tetragonal Ti2NbAu (#123) was studied in PET-MAD-S 1.6 (machine-learned potential), where its lowest Γ-point phonon frequency excluding acoustic modes (imaginary reported as negative) equals 112.4 1/cm.

tetragonal LiYS2 (#141) was studied in HSEsol+SOC, where its volume per atom equals 19.9 Å³ per atom.

When Li2TeS3 (P21/c) is measured, the highest zone-centre phonon is 364 cm⁻¹ (powder, FT-Raman spectroscopy). monoclinic Li2TeS3 (#9) was studied in r2SCAN (remark: doubtful: it relaxed to a cell whose proportions differ from the given one's by over 8%; without LO-TO splitting), where its highest optical phonon frequency at Γ equals 369 1/cm.

When BaWO4 (scheelite, I41/a) at ambient pressure is measured, the highest zone-centre phonon is 926 cm⁻¹ (single crystal, 300 K, Raman scattering). Within r2SCAN, tetragonal barium tungsten oxide (at 4.5 GPa) (remark: without LO-TO splitting) is found to have a highest optical phonon frequency at Γ of 951 1/cm.

trigonal Hf2Ti2P (#164) was studied in r2SCAN, where its formation energy equals -0.36 eV/atom.

MgMn3STe3 (C2) was studied in PBEsol+DMFT, where its long-time d-shell moment in the paramagnet (maximum over sites) equals 4.791 Bohr magnetons and its highest instantaneous on-site magnetic moment of the d electrons equals 4.813 Bohr magnetons.

GaAl2P2As (I-4m2) (+4.5% uniaxial strain along [110]) was studied in PBEsol, where its strain energy equals 11.41 meV/atom and its axial stress under uniaxial loading (tensile positive) equals 4.061 GPa.

Within HSE06+D3(BJ), rhombohedral SiSTe (#166) (+1.5% equibiaxial strain in (0001), other strain components zero) (remark: without LO-TO splitting) is found to have a highest optical phonon frequency at Γ of 440 1/cm.

hexagonal WTaTiC3 (#174) was studied in r2SCAN, where its crystal density equals 11.38 g/cc, its mean NN distance equals 2.204 angstrom, its lattice parameter a equals 5.184 angstrom, its cell length c equals 2.815 angstrom and its ⟨d_NN⟩ (Ta site, 6-fold coordination) equals 2.245 angstrom.

Within PET-MAD-S 1.6 (machine-learned potential), SrCu2Te2 (I4/mmm) is found to have a lowest Γ-point phonon frequency excluding acoustic modes (imaginary reported as negative) of 45.23 1/cm.

tetragonal LaHf2NbO8 (#82) was studied in PBEsol, where its lowest Γ-point phonon frequency excluding acoustic modes (imaginary reported as negative) equals 67.19 1/cm, its orientationally averaged electronic relative permittivity ε_r,∞ equals 5.215, its directionally averaged long-wavelength refractive index equals 2.284 and its extraordinary minus ordinary refractive index equals -0.041.

Ti2ZnN (R-3m) was studied in r2SCAN+D3(BJ)-ATM, where its average DOS within approximately ±0.2 eV of the Fermi level equals 0.600 states/eV per atom and its average band velocity magnitude at E_F equals 3.098 10⁵ m/s.